Computed values

Compound; Symmetry; Case; Theory; Remark; Result; measured
Li2PbGeS4; I-4, #82; -3% biaxial strain parallel to (001); DFT-PBEsol; -; "lattice parameter along the a axis 5.586 Å; lattice parameter c 11.89 Å; volumetric mass density 3.775 g/cm³; avg. NN distance r_NN 2.360 Å; shortest Li–neighbor distance in the first coordination shell 2.435 Å; distance from Li to its farthest first-shell neighbor 2.496 Å"; unstrained Li2PbGeS4 (tetragonal, I-42m): density = 4.244 g/cm³ (173 K, calculated from X-ray cell)
Sc3Al2N5; R-3m, #166; uniaxially strained by -0.75% along [11-20]; DFT-PBE; -; "lattice parameter along the a axis 3.086 Å; lattice parameter c 37.53 Å; volumetric mass density 4.188 g/cm³; avg. NN distance r_NN 2.146 Å; shortest N–neighbor distance in the first coordination shell 2.099 Å; distance from N to its farthest first-shell neighbor 2.227 Å"; -
In3AsSb2; Imm2, #44; uniaxially strained by -0.75% along [100]; DFT-PBE; -; "lattice parameter along the a axis 4.563 Å; b-axis length 13.77 Å; lattice parameter c 6.489 Å; volumetric mass density 5.398 g/cm³; avg. NN distance r_NN 2.745 Å; shortest In–neighbor distance in the first coordination shell 2.684 Å"; -
Ga2AlBN4; P3m1, #156; -; rev-vdW-DF2; -; "lattice parameter along the a axis 2.960 Å; lattice parameter c 9.758 Å; volumetric mass density 5.232 g/cm³; avg. NN distance r_NN 1.780 Å"; -
Al6PAs3Sb2; Pmm2, #25; uniaxially strained by +2.4% along [010]; DFT (LDA); -; "lattice parameter along the a axis 4.187 Å; b-axis length 4.087 Å; lattice parameter c 17.02 Å; volumetric mass density 3.770 g/cm³; avg. NN distance r_NN 2.489 Å; shortest Al–neighbor distance in the first coordination shell 2.405 Å"; -
GdYbAl2O6; P-3m1, #164; P = 2.5 GPa; DFT-PBEsol; -; "lattice parameter along the a axis 3.418 Å; lattice parameter c 11.35 Å; volumetric mass density 6.946 g/cm³; avg. NN distance r_NN 1.921 Å; shortest Al–neighbor distance in the first coordination shell 1.798 Å; distance from Al to its farthest first-shell neighbor 1.973 Å"; -
Sn2HfRuO6; P4/mmm; at 4 GPa; DFT-PBEsol; -; "lattice parameter along the a axis 3.971 Å; lattice parameter c 7.971 Å; volumetric mass density 8.099 g/cm³; avg. NN distance r_NN 2.130 Å; shortest Ru–neighbor distance in the first coordination shell 1.944 Å; distance from Ru to its farthest first-shell neighbor 1.985 Å"; -
NiAs-type MnSb; -; -; DFT-PBE; -; "lattice parameter along the a axis 4.093 Å; lattice parameter c 5.600 Å; volumetric mass density 7.223 g/cm³; avg. NN distance r_NN 2.747 Å; shortest Mn–neighbor distance in the first coordination shell 2.747 Å; distance from Mn to its farthest first-shell neighbor 2.800 Å"; a = 4.12, c = 5.784 Å (NiAs type), density = 6.9 g/cm³ (hexagonal, 298 K)
MgGeO3; R32; +1.2% biaxial strain in the (0001) plane; DFT-PBEsol; -; "lattice parameter along the a axis 5.072 Å; lattice parameter c 13.27 Å; volumetric mass density 4.882 g/cm³; avg. NN distance r_NN 1.943 Å; shortest Mg–neighbor distance in the first coordination shell 1.994 Å; distance from Mg to its farthest first-shell neighbor 2.200 Å"; unstrained MgGeO3 (ilmenite, R-3): density = 4.97 g/cm³
Zr; Fm-3m; -; DFT-PBE; -; "lattice parameter along the a axis 4.528 Å; volumetric mass density 6.526 g/cm³; avg. NN distance r_NN 3.202 Å"; Zr (hcp, P63/mmc): density = 6.49 g/cm³ (298 K)
LiAuTaCl6; R3; -; rev-vdW-DF2; -; "lattice parameter along the a axis 6.422 Å; lattice parameter c 17.43 Å; volumetric mass density 4.783 g/cm³; avg. NN distance r_NN 2.428 Å; shortest Au–neighbor distance in the first coordination shell 2.494 Å; distance from Au to its farthest first-shell neighbor 2.494 Å"; -
WRu; P-6m2, #187; -; DFT-PBEsol; -; "lattice parameter along the a axis 2.755 Å; lattice parameter c 4.423 Å; volumetric mass density 16.28 g/cm³; avg. NN distance r_NN 2.724 Å"; -
In2AlP2Sb; Imm2, #44; -1% biaxial strain parallel to (001); DFT-PBEsol; -; "lattice parameter along the a axis 4.145 Å; b-axis length 4.185 Å; lattice parameter c 18.04 Å; volumetric mass density 4.674 g/cm³; avg. NN distance r_NN 2.516 Å; shortest Al–neighbor distance in the first coordination shell 2.423 Å"; -
In2GaAlN4; P3m1, #156; -; DFT-PBE; -; "lattice parameter along the a axis 3.366 Å; lattice parameter c 11.06 Å; volumetric mass density 5.850 g/cm³; avg. NN distance r_NN 1.992 Å"; -
WMoO6; P4/n, #85; -; DFT-PBE; -; "lattice parameter along the a axis 5.262 Å; volumetric mass density 5.471 g/cm³; avg. NN distance r_NN 1.815 Å"; -
tetragonal TiH2; -; +0.5% biaxial strain parallel to (110); DFT-PBEsol; -; "lattice parameter along the a axis 3.173 Å; lattice parameter c 4.156 Å; volumetric mass density 3.960 g/cm³; avg. NN distance r_NN 1.896 Å; shortest H–neighbor distance in the first coordination shell 1.896 Å; distance from H to its farthest first-shell neighbor 2.258 Å"; "unstrained TiH2 (I4/mmm): a = 3.2, c = 4.27 Å (80 K); unstrained TiH2 (face-centred tetragonal, I4/mmm): density = 3.91 g/cm³"
MnCo4Ni3; P-4m2, #115; uniaxially strained by +2% along [001]; DFT-PBEsol; -; "lattice parameter along the a axis 3.481 Å; lattice parameter c 7.042 Å; volumetric mass density 9.084 g/cm³; avg. NN distance r_NN 2.438 Å; shortest Co–neighbor distance in the first coordination shell 2.418 Å; distance from Co to its farthest first-shell neighbor 2.534 Å"; -
high quartz (SiO2); -; uniaxially strained by +1.5% along [1-100]; DFT-PBEsol; -; "lattice parameter along the a axis 5.141 Å; lattice parameter c 5.522 Å; volumetric mass density 2.388 g/cm³; avg. NN distance r_NN 1.618 Å; shortest Si–neighbor distance in the first coordination shell 1.617 Å; distance from Si to its farthest first-shell neighbor 1.620 Å"; unstrained SiO2 (β-quartz, P6222): a = 4.997, c = 5.455 Å (high-temperature phase), density = 2.53 g/cm³ (high-temperature form)
HfZr3N4; Cmmm, #65; +0.8% biaxial strain parallel to (010); DFT-PBE; -; "lattice parameter along the a axis 6.534 Å; b-axis length 9.138 Å; lattice parameter c 3.264 Å; volumetric mass density 8.661 g/cm³; avg. NN distance r_NN 2.272 Å; shortest Zr–neighbor distance in the first coordination shell 2.285 Å"; -
CSi7; Cm; +1.5% biaxial strain in the (001) plane; DFT-PBEsol; -; "lattice parameter along the a axis 12.32 Å; b-axis length 3.682 Å; lattice parameter c 6.285 Å; volumetric mass density 2.474 g/cm³; avg. NN distance r_NN 2.141 Å; shortest C–neighbor distance in the first coordination shell 1.923 Å"; -
rock-salt MnTe; Fm-3m; -; DFT-PBE; not the ground state; "lattice parameter along the a axis 5.764 Å; volumetric mass density 6.332 g/cm³; avg. NN distance r_NN 2.882 Å"; "a = 6.03 Å (B1, high-temperature modification, stable above 1040 C); MnTe (hexagonal, P63/mmc): density = 6 g/cm³ (298 K)"
TaVH; Cm, #8; -3% biaxial strain parallel to (001); DFT-PBEsol; -; "lattice parameter along the a axis 4.460 Å; b-axis length 3.121 Å; lattice parameter c 4.665 Å; volumetric mass density 11.91 g/cm³; avg. NN distance r_NN 1.812 Å; shortest H–neighbor distance in the first coordination shell 1.758 Å"; -
GeBiSbTe4; R3m; +2% biaxial strain in the (0001) plane; rev-vdW-DF2; -; "lattice parameter along the a axis 4.401 Å; lattice parameter c 40.66 Å; volumetric mass density 6.674 g/cm³; avg. NN distance r_NN 3.031 Å; shortest Sb–neighbor distance in the first coordination shell 3.052 Å; distance from Sb to its farthest first-shell neighbor 3.180 Å"; -
ScBN2; Cm, #8; +2% biaxial strain parallel to (001); DFT-PBE; -; "lattice parameter along the a axis 15.20 Å; b-axis length 2.935 Å; lattice parameter c 5.737 Å; volumetric mass density 3.475 g/cm³; avg. NN distance r_NN 1.713 Å; shortest B–neighbor distance in the first coordination shell 1.420 Å"; -